First-principles data

Q: What does PBEsol0 give for Ga6Se7 in P21/m (at a pressure of 4 GPa) (remark: doubtful)?
A: The computed E_g^dir is 0.972 eV.

Task: estimate the LDA result for GeBi2Te4 in R-3m.
Answer: m_e* 0.12 m0

Q: What does GGA-PBEsol give for WMoO6 in P4/nmm?
A: The mean atomic volume is 14 Å³ per atom.

Q: What does GGA-PBEsol give for Cr4ZnSiC2 in P-6m2 (+1.6% biaxial (0001) strain at constant perpendicular cell length)?
A: The electronic density of states near the Fermi level (within about 0.2 eV) is 0.735 states/eV per atom, the strain energy per atom is 6.757 meV/atom and the average in-plane normal stress (+ tensile, − compressive) is 7.047 GPa.

Task: estimate the GGA-PBEsol result for Ta3Ru2 in P4/mmm (at a pressure of 1.5 GPa).
Answer: volume strain ε_V -0.561 %

Q: What does GGA-PBE give for ScInN2 in P4/mmm?
A: The arithmetic mean of the Voigt and Reuss shear moduli is 111.7 GPa, the E_VRH is 277.0 GPa, the elastic constant C11 is 355.3 GPa, the elastic constant C12 is 66.52 GPa and the elastic constant C13 is 120.4 GPa.

Q: What does GGA-PBE give for Ba3Al3SiGe2 in R32 (+3% equibiaxial strain in (0001)) (remark: doubtful)?
A: The strain energy per atom is 16.78 meV/atom.

Q: What does PET-MAD-S 1.6+D3(BJ) (machine-learned potential) give for BaCaF4 in R-3m?
A: The E_f is -4.2 eV atom⁻¹.

Q: What does PBE+D3 give for Sb2Si3O9 in P63/m?
A: The E_f is -2.2 eV atom⁻¹.

Task: estimate the SevenNet-l3i5 (machine-learned potential) result for Cd5S2Se2Te in Imm2.
Answer: E_f -0.6 eV atom⁻¹

Q: What does PET-OMAD-S (machine-learned potential) give for YAlO3 in Imma (-2.25% uniaxial strain along [100], other dimensions held)?
A: The strain energy per atom is 6.198 meV/atom and the longitudinal stress in uniaxial tension (+) or compression (−) is -8.989 GPa.

Q: What does GGA-PBEsol give for Rh?
A: The θ_D^el is 511.4 K.
Experiment gives it a Debye temperature of 480 K (compiled low-temperature limit).